First-principles data

half-Heusler BiCoZr by HSE06 hybrid DFT → calculated band gap 1.3 eV
C [#71] by HSE06+D3 → calculated band gap 1.4 eV [experiment: C (phase not stated): band gap = 5.4 eV]
wurtzite-derived N3SbZn2 [#36] by HSE06 hybrid DFT → calculated band gap 1.5 eV [experiment: N3SbZn2 (alloy, P63mc): band gap = 1.55 eV (film, 4.25 K, near-band-edge photoluminescence)]
As2Cu3Sr [#164] by r2SCAN+rVV10 → calculated band gap 0.0 eV
AcAlO3 [#221] by HSE06 hybrid DFT → calculated band gap 5.6 eV
Al2BaO4 [#14] by HSE06 hybrid DFT → calculated band gap 6.0 eV [experiment: Al2BaO4 (P63): band gap = 5.8 eV (approximate)]
NdGaTe2 [R-3m] by HSE06 hybrid DFT (remark: 4f levels left out) → calculated band gap 0.4 eV
Ca5GeLaN2Sb [#47] by HSE06 hybrid DFT → calculated band gap 0.0 eV